V₂Si₄O₁₃ [No. 5], element: O | r2SCAN+U | energy of a vacancy of O in a face 5.95 eV
Ga₃BeTa₂Zr₃ [No. 193] | GGA-PBEsol | density 9.28 g/cm³ | energy above competing phases 78 meV/atom | states at Fermi level 0.73 per eV per atom
LiBiO₄H₂ [No. 6] | r2SCAN+rVV10 | energy of formation -1.20 eV per atom
CdPd₅ [No. 65] | r2SCAN meta-GGA | volume 15.5 Å³ per atom
Cr3B2 [Cmmm], (111) surface | r2SCAN meta-GGA | surface energy 2.63 J/m²
TaNi [Pmma] | r2SCAN meta-GGA | root-mean-square Fermi velocity 4.59 10⁵ m/s | plasma frequency along a 4.31 eV | plasma frequency along b 7.11 eV | plasma frequency along c 4.23 eV
L12 Pt₃Cr [No. 221] | r2SCAN meta-GGA (remark: the magnetic order is undecided) | net moment 0.00 μB per atom [experiment: saturation moment per atom 0.63 μB (spontaneous magnetization)]
lithium niobite (LiNbO₂) [No. 187] | r2SCAN meta-GGA | density 5.72 g/cm³ | energy above competing phases 14 meV/atom | cohesive energy 6.02 eV/atom
ordered Cd₀.₇₅Zn₀.₂₅O [No. 31] | r2SCAN+rVV10 | energy of formation -1.31 eV per atom
ordered K₁.₂Li₀.₈O [No. 17], (100) slab | r2SCAN meta-GGA (remark: the crystal distorts in a learned potential) | semilocal ionisation energy 1.46 eV | semilocal electron affinity -0.31 eV
Ru2MnSb [Fm-3m] | r2SCAN meta-GGA | density 10.51 g/cm³ | energy above competing phases -72 meV/atom | cohesive energy 4.83 eV/atom | states at Fermi level 0.41 per eV per atom
VNbC₂ [No. 166] | r2SCAN meta-GGA | volume 10.1 Å³ per atom
Pt2AuSb2Te4 [P-3m1] | r2SCAN+rVV10 | net moment 0.00 μB per atom
MgLa₁₂Si₅ [No. 71] | r2SCAN meta-GGA | energy of formation -0.47 eV per atom
NaHfO(AsO4) [Pna21] | r2SCAN meta-GGA | energy of formation -2.44 eV per atom
Zn₅S₃F₄ [No. 20] | r2SCAN+rVV10 | volume 15.1 Å³ per atom